We ran WC on Fe1 Hf1 Pd6 in P4/mmm and found that its average DOS within approximately ±0.2 eV of the Fermi level is 0.478 states/eV per atom, its spin polarization around the Fermi energy is -14.91 % and its largest single-site spin moment (m_max) is 3.406 μB.
We ran GGA-PBEsol on Al1 B1 Ga1 P3 in Cm (cell parameters taken from GaAlBAs3) (remark: doubtful) and found that its electron band mass is 0.36 m0.
When Ag3 Bi1 Se4 in Pc is calculated with GGA-PBEsol, the formation energy is 0.0 eV/atom.
When SnAsSe2 in P21/m is calculated with OFR2, the computed band gap is 0.0 eV.
When LaMnAl6 in P4/mmm (no spin) is calculated with r2SCAN+rVV10, the computed band gap is 0.0 eV.
When Cl6 Ti1 Y1 in Fm-3m is calculated with SevenNet-l3i5 (machine-learned potential), the polycrystalline longitudinal elastic wave velocity v_l is 5.275 km/s, the transverse sound velocity v_t of the polycrystalline aggregate is 2.806 km/s and the Debye temperature (elastic) is 292.6 K.
We ran optB86b-vdW on Co1 Mn3 Ni7 Pt1 in Pmm2 (remark: doubtful: it includes the strain energy of another functional's geometry) and found that its formation energy is -0.1 eV/atom.
Experimentally, Pt3 Ta1 (Pmmn) has a volume of 15.39 Å³/atom (diffraction). We ran GGA-PBEsol on Pt3 Ta1 in Pm-3m and found that its mean atomic volume is 15 Å³/atom.